DFT results

[r2SCAN+D3(BJ)] Y4SeS3Cl4 in #42: maximum zone-centre phonon frequency ω_max of the modelled cell = 327.2 cm⁻¹, excess enthalpy over a mechanical mixture of Pmmn YSCl and Pmmn YSeCl = 3.458 meV per atom
[LDA] Ga2Ag2S3Te in #156: volume per atom = 22 Å3/atom
[r2SCAN+SOC] tetrataenite (FeNi): net magnetization = 1.8 Bohr magnetons per atom; vs observed: Fe0.5Ni0.5 (alloy, Fm-3m): saturation moment per atom 1.69 μB (experimental value quoted from Swartzendruber et al.)
[BLYP] Ag3Cu3Pt2 in #69 (remark: doubtful: the cell and its end members may not have kept one structure): excess enthalpy over a mechanical mixture of Pm-3m PtCu3 and Pm-3m PtAg3 = 75.75 meV per atom
[PET-OMAD-S (machine-learned potential)] Zr4AlGe in I422: elastic modulus C44 = 68.48 GPa, ν (Hill average) = 0.274, speed of sound (longitudinal, polycrystalline) = 5.057 km/s, aggregate shear-wave velocity V_S = 2.821 km/s, θ_D from the mean sound velocity = 345.6 K
[r2SCAN+rVV10] BSi2As in #122: calculated electronic band gap = 0.2 eV
[MACE-MPA-0 (machine-learned potential)] Cd3K6O in #12 (remark: without LO-TO splitting): maximum zone-center phonon frequency (no LO-TO splitting) = 240 cm⁻¹
[HSE] Cu2MoTi in #44: volume per atom = 14 Å3/atom
[HSE] ordered Mg0.2Zn0.8O in #87: volume per atom = 10 Å3/atom
[optPBE-vdW] Cd2Sn2AsBiSb2 in #5: ΔE_f = 0.0 eV atom⁻¹
[r²SCAN] GaLiY in #194, under an applied pressure of 4 GPa: mass density = 4.617 g/cc, mean distance to the closest neighbouring atom = 2.753 Å, average Li-site bond length (3 nearest neighbors) = 2.578 Å
[r²SCAN] HfZrC in Pmn21: electron-phonon resistivity at 300 K = 30 μΩ cm
[r²SCAN] ScS in P63/mmc: elastic modulus C13 = 79.27 GPa, elastic modulus C33 = 202.1 GPa, elastic modulus C44 = 87.62 GPa, ν (Hill average) = 0.235, speed of sound (longitudinal, polycrystalline) = 7.401 km/s, aggregate shear-wave velocity V_S = 4.357 km/s
[LAK] InCa3O in #221, under an applied pressure of 2 GPa: volume per atom = 23 Å3/atom
[rev-vdW-DF2] B2 FeCo in #221: net magnetization = 2.2 Bohr magnetons per atom; vs observed: saturation moment per atom 2.4 μB (nearly complete atomic order)
[HSE] CdGeP2 chalcopyrite: calculated electronic band gap = 1.7 eV; vs observed: band gap 1.8 eV